First-principles data

tungsten(IV) selenide (space group P-6m2) by GFN1-xTB (tight binding) (remark: doubtful: it relaxed to a cell whose proportions differ from the given one's by over 8%) -> hole mass (harmonic mean over directions) 0.917 m_e [lab value: WSe2 (monolayer, P63/mmc): hole mass = 0.45 m_e (monolayer, temperature dependence of Shubnikov-de Haas oscillation amplitude)]